Stillinger-Weber (force field) gives ordered Cd0.8Zn0.2S0.8Te0.2 [No. 44] (remark: without LO-TO splitting) a highest Γ-point phonon frequency of 428 1/cm.
DFT-PBEsol predicts that ZnO [P42/mnm] (remark: doubtful) has a direction-averaged optical dielectric constant of 5.024, a Tr(κL)/3 at 300 K of 24.71 W/mK, a κL perpendicular to c at 300 K of 23.20 W/mK, a c-axis phonon thermal conductivity κph at T = 300 K of 27.73 W/mK, a direction-averaged lattice contribution to the thermal conductivity at 300 K with every element isotopically pure of 26.39 W/mK and a mean long-wavelength refractive index of 2.241. As measured, ZnO (P63mc) has a thermal conductivity of 54 W/(m K) (single crystal, along c, 300 K). As measured, ZnO (wurtzite, P63mc) has an electronic permittivity of 3.75, a thermal conductivity of 0.54 W/(cm K) (approximate value), a thermal conductivity of 60 W/(m K) (in the basal plane) and a refractive index of 2.029 (one of two listed values).
DFT-r2SCAN gives wurtzite CdSe [P63mc] (at 2 GPa) a relative volume change of -3.479 %.
AM05+SOC gives Sc4P3S [No. 65] a mean density of states in a window of roughly ±0.2 eV centred on EF of 0.224 states/eV per atom.
DFT-HSE06 gives ScCu2Ga [No. 123] a Debye temperature ΘD from the average sound velocity of 256.5 K.
DFT-r2SCAN predicts that Ge3Si4C7 [No. 160] has a theoretical density of 4.468 g/cm3, an average nearest-neighbor distance of 1.905 Å, a lattice parameter a of 3.143 Å, a unit-cell edge length c of 54.00 Å and a ⟨dNN⟩ (Ge site, 4-fold coordination) of 1.952 Å.
DFT-PBEsol predicts that BaRuP [P4/nmm] has an average volume per atom of 26.2 Å³ per atom.
r²SCAN+rVV10 gives Zr2PtS2Se4 [P3m1] a bulk elastic modulus of 40 GPa.
DFT-PBEsol gives ordered Sc0.5In0.5WN3 [No. 6] a polycrystalline longitudinal sound velocity of 4.854 km s⁻¹, a polycrystalline shear wave velocity of 2.498 km s⁻¹ and a Debye temperature ΘD from the average sound velocity of 345.2 K.
MACE-MPA-0 (machine-learned potential) gives Ca8CdPd3 [P422] a G_VRH of 14.58 GPa, an isotropic Young's modulus in the Voigt–Reuss–Hill (VRH) scheme of 37.82 GPa, a C11 of 53.79 GPa, a C12 of 23.19 GPa, a C13 of 20.68 GPa and a C33 of 44.78 GPa.
PBEsol+DMFT predicts that MnRuNiAl [No. 216] (+2.25% uniaxial strain along [001]) has a maximum dynamically screened moment of a d shell in the paramagnetic state of 3.405 μB and a largest unscreened (instantaneous) d-shell local moment of 3.604 μB.
SevenNet-l3i5 (machine-learned potential) predicts that ordered Ba2AsCl0.5Br0.5 [No. 10] has an average volume per atom of 37.9 Å³ per atom.
DFT-PBEsol predicts that Al3P2As [No. 156] has a hole conductivity effective mass (directional harmonic mean) of 0.307 m_0, a G_VRH of 43.82 GPa, an isotropic Young's modulus in the Voigt–Reuss–Hill (VRH) scheme of 111.5 GPa, a C11 of 148.8 GPa and a C12 of 52.90 GPa.
DFT-PBEsol gives FeCu5Pt2 [No. 139] (remark: not the ground state) an average volume per atom of 12.4 Å³ per atom.
DFT-PBEsol gives ordered Ba0.5Sr0.5AlGaO4 [No. 147] (+1% biaxial strain in the (0001) plane) an average volume per atom of 14.1 Å³ per atom.
mBEEF gives MgCu2SiSeTe3 [No. 8] (remark: doubtful: it includes the strain energy of another functional's geometry) a ΔHf of -0.40 eV per atom.
DFT-r2SCAN gives Fr2AgBiCl6 [No. 225] an electron band mass of 0.38 m_0.
DFT-r2SCAN gives Cs2Cd2SnTe4 [No. 12] (-2% uniaxial strain along [100]) a distance from tellurium to the furthest atom in its first coordination sphere of 3.283 Å and an average lateral strain of 0.432 %.
PET-OMAD-S (machine-learned potential) predicts that CdZn2Se3 [No. 156] (at 3 GPa) has a lowest Γ-point phonon frequency excluding acoustic modes (imaginary reported as negative) of 32.97 1/cm.
MS0 predicts that Hf2Ge [No. 140] (+3% uniaxial strain along [100]) has an average volume per atom of 19.1 Å³ per atom.
r²SCAN+rVV10+SOC predicts that CsHF2 [No. 166] has an electron band mass of 0.58 m_0.
PET-OMAD-S (machine-learned potential) predicts that Ni2In3 [No. 164] (-1% biaxial strain in the (11-20) plane) has an average volume per atom of 17.2 Å³ per atom. Measurements on unstrained Ni2In3 (P-3m1) find a volume of 17.65 Å³/atom (diffraction).
DFT-r2SCAN predicts that CaPdTe [No. 109] has a lowest Γ-point phonon frequency excluding acoustic modes (imaginary reported as negative) of 34.40 1/cm.
WC gives ordered Mg0.2Cd0.8S [No. 119] an average volume per atom of 24.5 Å³ per atom.